DFT-LDA run on Ge2Ga2Te5 (space group P-3m1) finished: density of states N(E) averaged over approximately E_F ± 0.2 eV = 0.387 states/eV per atom
revPBE run on Hg2SSe (space group P-4m2) finished: lowest optical-branch frequency at the BZ center (negative for an imaginary mode) = 20.96 1/cm
r2SCAN+D3(BJ) run on nevskite (BiSe) (remark: doubtful: it includes the strain energy of another functional's geometry) finished: formation energy = -0.36 eV atom⁻¹; vs expt.: formation enthalpy = -46.1 kJ/mol, or -0.2389 eV/atom (298.15 K)
TASK run on orthorhombic TiSiO4 (space group Cmmm), pressurized to 5 GPa finished: calculated lowest direct band-gap energy E_dir = 1.977 eV
PET-MAD-S 1.6 (machine-learned potential) run on monoclinic AgInCuSn (space group Pm) (remark: doubtful: it relaxed to a cell whose proportions differ from the given one's by over 8%) finished: V/N = 20.0 Å³ per atom
DFT (PBEsol) run on MnFe2Ni3 (space group C2/m), -1% uniaxial strain along [100] finished: density of states N(E) averaged over approximately E_F ± 0.2 eV = 1.395 states/eV per atom, spin polarization near E_F = 1.03 %, largest local magnetic moment (spin contribution) = 2.117 μ_B, total energy per atom referenced to zero strain = 0.665 meV per atom, uniaxial stress (tension positive) = -1.992 GPa
r2SCAN meta-GGA run on monoclinic ScSbTe3 (space group C2) finished: calculated lowest direct band-gap energy E_dir = 0.454 eV
MACE-MPA-0 (machine-learned potential) run on monoclinic RuNi3GeSi3 (space group Pm) finished: formation energy = -0.48 eV atom⁻¹
DFT (PBEsol) run on Pb2ZrTiO6 (space group Amm2) finished: lowest optical-branch frequency at the BZ center (negative for an imaginary mode) = -57.52 1/cm
EAM (force field) run on trigonal NiCuAl (space group P3m1) (remark: doubtful: it relaxed to a cell whose proportions differ from the given one's by over 8%; without LO-TO splitting) finished: highest optical phonon frequency at Γ = 250 1/cm
rSCAN run on 3C-SiC (space group F-43m), +2% biaxial strain in the (111) plane, other dimensions held finished: total energy per atom referenced to zero strain = 14.61 meV per atom, average in-plane normal stress (+ tensile, − compressive) = 11.57 GPa
PET-MAD-S 1.6 (machine-learned potential) run on orthorhombic TlGaPAs (space group Pmm2) finished: formation energy = -0.15 eV atom⁻¹
DFT (PBEsol) run on InS, two-dimensional structure, +2.4% uniaxial strain along the shortest lattice vector (remark: doubtful) finished: orientationally averaged effective hole mass (harmonic average) = 3.337 m_0
DFT (PBE) run on wurtzite GaAs, (0001) in-plane biaxial strain of -3% finished: length of lattice vector a = 3.930 Å, length of lattice vector c = 6.752 Å, theoretical density = 5.320 g cm⁻³, avg. NN distance r_NN = 2.437 Å, shortest center-to-vertex distance in the Ga coordination polyhedron = 2.437 Å, distance from gallium to the furthest atom in its first coordination sphere = 2.487 Å; vs expt.: unstrained GaAs (F-43m): density = 5.3169 g/cm³ (single crystal, 298 K); unstrained GaAs (P63mc): a = 3.989, c = 6.564 Å (powder)
MACE-MPA-0 (machine-learned potential) run on orthorhombic Li2PdO2 (space group Immm), under uniaxial strain of -1.5% in the [010] direction finished: total energy per atom referenced to zero strain = 0.889 meV per atom, uniaxial stress (tension positive) = -1.762 GPa
MACE-MPA-0 (machine-learned potential) run on cubic BaTiO3 (space group Pm-3m), -3% biaxial strain in the (001) plane (remark: without LO-TO splitting) finished: highest optical phonon frequency at Γ = 484 1/cm; vs expt.: unstrained BaTiO3 (P4mm): highest zone-centre phonon = 519 cm⁻¹ (polycrystal, Raman)
r2SCAN meta-GGA run on rocksalt InAs (space group Fm-3m), (111) in-plane biaxial strain of -0.8% finished: calculated VBM–CBM gap = 0.00 eV; vs expt.: unstrained InAs (zinc blende, F-43m): band gap = 0.36 eV
MACE-MPA-0 (machine-learned potential) run on trigonal B2AlP2Sb (space group P3m1) finished: C44 = 41.62 GPa, Poisson's ratio (Voigt–Reuss–Hill average) = 0.305, empirically estimated Vickers hardness = 6.473 GPa, v_L (polycrystal) = 6.370 km s⁻¹, polycrystalline shear wave velocity = 3.377 km s⁻¹, θ_D^el = 436.1 K
DFT (PBE) run on CsCdBr3 (space group P63/mmc), -1% uniaxial strain along [11-20] finished: length of lattice vector a = 7.898 Å, length of lattice vector c = 6.919 Å, theoretical density = 4.339 g cm⁻³, avg. NN distance r_NN = 3.034 Å, shortest center-to-vertex distance in the Cd coordination polyhedron = 2.813 Å, distance from cadmium to the furthest atom in its first coordination sphere = 2.820 Å; vs expt.: unstrained CsCdBr3 (P63/mmc): a = 7.681, c = 6.726 Å; unstrained CsCdBr3 (hexagonal, P63/mmc): density = 4.77 g/cm³
DFT (PBEsol) run on antiperovskite La3InC finished: V/N = 27.6 Å³ per atom
WC run on TiSn4S8Se2 (space group P3m1) finished: calculated lowest direct band-gap energy E_dir = 0.282 eV
DFT (PBEsol) run on tetragonal YSc2InN4 (space group I-4m2), (001) in-plane biaxial strain of +1.5% finished: calculated lowest direct band-gap energy E_dir = 0.646 eV
HSE06 hybrid DFT run on orthorhombic FeTaO4 (space group Cmm2) (remark: not the ground state) finished: total magnetic moment per atom = 0.83 μB per atom
PET-OMat-S (machine-learned potential) run on monoclinic HfZr3C4 (space group C2/m) finished: formation energy = -0.94 eV atom⁻¹